Calculated properties

Compound	Space group	System	lab value	Functional	Remark	Volume [Å³ per atom]
GeTeSe4	Cmmm	-	-	PET-OMAD-S (machine-learned potential)	doubtful: it relaxed to a cell whose proportions differ from the given one's by over 8%	26.1
PbTiO2Te	I4mm	-	-	PBE	-	18.3
Ag4In	P-6m2	-	-	SevenNet-l3i5 (machine-learned potential)	-	19.3
chalcopyrite CuGaSe2	-	under biaxial strain of +1.2% in the (001) plane	unstrained CuGaSe2 (I-42d): volume 21.76 Å³/atom (293 K, diffraction)	PBE+D3(BJ)	-	22.3
Mg3GeO4	C2/m	-	-	rev-vdW-DF2	-	12.2
Hf3Ti3C4	P3m1	-	-	PET-OMAD-S (machine-learned potential)	-	13.6
PbSnSTe	R3m	-	-	PBEsol	-	28.0
KScTi2O6	P4/mmm	-	-	MACE-MPA-0 (machine-learned potential)	-	11.6
AlInN2	P3m1	-	-	PBE	-	13.2
MnAl2O4 spinel	Fd-3m	-	-	SevenNet-0 (machine-learned potential)	-	10.2
Mn2BiCl	P-6m2	-	-	PBE	-	23.8
MnFe3	Pmm2	under biaxial strain of +1.6% in the (010) plane	-	PBE	-	10.7
Hf2ZrCrN4	Pmm2	-	-	PBE	-	11.3
HfTi4C2N3	R3m	-	-	PET-OMat-S (machine-learned potential)	-	10.3
perovskite SrTaNO2	-	under biaxial strain of +2.4% in the (001) plane	-	PBEsol	-	13.3
RbKS3	Cmc2_1	under uniaxial strain of +1.5% in the [001] direction	-	PBEsol	-	27.8